Simulation summary

| Compound | Space group | System | observed | Functional | Remark | Result |
|---|---|---|---|---|---|---|
| ordered CaS0.2Te0.8 | #119 | - | - | PET-OMAD-S (machine-learned potential) | doubtful: the cell is unstable against strain in DFT | G_Hill 6.54 GPa; VRH-averaged elastic modulus E 18.07 GPa; C11 50.55 GPa; C12 38.52 GPa; C13 20.47 GPa; C33 20.04 GPa |
| Ni2CuSi | #139 | - | - | PET-OMat-S (machine-learned potential) | - | G_Hill 58.26 GPa; VRH-averaged elastic modulus E 159.1 GPa; C11 242.8 GPa; C12 169.8 GPa; C13 179.3 GPa; C33 228.4 GPa |
| HfO2 | P42/nmc | - | HfO2 (P21/c): highest zone-centre phonon 773 cm⁻¹ (Raman scattering) | r2SCAN meta-GGA | without LO-TO splitting | highest Γ-point phonon frequency 688 1/cm |
| TaMnRh2 | P4/mmm | - | - | MACE-MPA-0 (machine-learned potential) | - | G_Hill 98.22 GPa; VRH-averaged elastic modulus E 255.9 GPa; C11 283.1 GPa; C12 151.7 GPa; C13 183.4 GPa; C33 372.2 GPa |
| GaAl2PAs2 | P3m1 | +2.4% biaxial strain in the (0001) plane, other dimensions held | - | BLYP | - | calculated lowest direct bandgap 1.127 eV |
| chalcopyrite AgAlTe2 | - | - | - | PET-MAD-S 1.6 (machine-learned potential) | - | E_form -0.45 eV per atom |
| In3PAsSb | Cm | - | - | PET-OMAD-S (machine-learned potential) | without LO-TO splitting | highest Γ-point phonon frequency 303 1/cm |
| MgInAlSe4 | #82 | - | - | DFT (PBEsol) | - | C33 43.48 GPa; C44 25.44 GPa; ν_VRH 0.285; polycrystalline longitudinal elastic wave velocity vl 3.501 km s⁻¹; speed of sound (shear waves, polycrystal) 1.919 km s⁻¹; elastic Debye temperature θD 213.0 K |
| Nb2Ni | #194 | - | - | MACE-MPA-0 (machine-learned potential) | - | bulk modulus B0 172 GPa |
| Si5C | #156 | at a pressure of 4 GPa | - | r2SCAN meta-GGA | - | cell volume per atom 16.2 Å³/atom |
| ordered Sr1.5Ca0.5NCl | #166 | - | - | r2SCAN meta-GGA | - | cell volume per atom 21.9 Å³/atom |
| RbO2Cl | #15 | - | - | DFT (PBEsol) | - | mean bond length between the Rb site and its 6 nearest neighbours 2.906 angstrom |
| ordered AgInSe0.5S1.5 | #5 | (001) biaxial strain, ε∥ = +1.5%, ε⊥ = 0 | - | evGW0@r²SCAN | - | calculated band-gap energy 1.15 eV |
| SiSe2 | Ibam | - | highest zone-centre phonon 515 cm⁻¹ (bulk chain structure of edge-sharing tetrahedra, Raman) | SevenNet-l3i5+D3(BJ) (machine-learned potential) | without LO-TO splitting | highest Γ-point phonon frequency 494 1/cm |
| Na3WO3F3 | #146 | - | - | DFT (PBEsol) | - | bulk modulus B0 47 GPa |
| WPt4Pd | Pmmm | - | - | HSE06 hybrid DFT | - | calculated band-gap energy 0.00 eV |
| In6GaAs3Sb4 | #8 | at a pressure of 2 GPa | - | r2SCAN meta-GGA | - | lowest zone-center optical phonon frequency (negative if imaginary) 33.07 1/cm |
| HgMg3S4 | R3m | - | - | r²SCANh | - | calculated lowest direct bandgap 2.243 eV |
| K2MgSiTe4 | I-4 | - | - | HSE06 hybrid DFT | - | calculated lowest direct bandgap 2.505 eV |
| ordered CdS0.25Se0.25Te0.5 | #156 | - | - | DFT (PBEsol) | - | E_form -0.46 eV per atom |
| Mn2FeCoAl8 | #139 | - | - | PBEsol+DMFT | - | largest lasting magnetic moment of any d shell in the paramagnetic regime 0.985 μB; largest instantaneous d-shell magnetic moment 2.047 μB; quasiparticle mass enhancement 2.133 |
| HfWSi | Ima2 | - | - | revTPSS | - | cell volume per atom 16.0 Å³/atom |
| Pb2SnSTe2 | P3m1 | -0.8% biaxial strain in the (0001) plane | - | DFT (PBEsol) | - | cell volume per atom 29.6 Å³/atom |
| AuGaSTe | I212121 | - | - | DFT (PBEsol) | - | cell volume per atom 24.8 Å³/atom |
| LaTaO4 | #36 | +1% [010] uniaxial strain | - | rev-vdW-DF2 | - | strain energy per atom 0.525 meV atom⁻¹; uniaxial stress (tension positive) 1.240 GPa |
| CaB2GeO6 | #148 | - | - | r2SCAN meta-GGA | without LO-TO splitting | highest Γ-point phonon frequency 1247 1/cm |
| Ta2Co3Ru3 | #69 | - | - | optPBE-vdW | - | DOS within ~0.4 eV of EF 1.139 states/eV per atom; G_Hill 119.9 GPa; VRH-averaged elastic modulus E 311.1 GPa; ΔH_mix relative to TaCo3 (Pm-3m) and TaRu3 (Pm-3m) 21.55 meV atom⁻¹; ν_VRH 0.297; polycrystalline longitudinal elastic wave velocity vl 5.686 km s⁻¹ |
| TiNiSi4 | #166 | - | - | SCAN+rVV10 | - | E_form -0.35 eV per atom |
| BaSrIn2N2 | Imma | - | - | r2SCAN meta-GGA | - | cell volume per atom 22.4 Å³/atom |
| Mg2YSbO6 | R-3 | on the lattice of Mg2BiSbO6 | - | EV93 | - | mean high-frequency relative permittivity 3.405; polarization-averaged long-wavelength refractive index 1.845; extraordinary minus ordinary refractive index 0.029 |
| RbLiSe | #187 | - | - | r2SCAN meta-GGA | - | E_form -1.34 eV per atom |
| NbCo2B4 | #71 | - | - | HSE06 hybrid DFT | without LO-TO splitting | highest Γ-point phonon frequency 833 1/cm |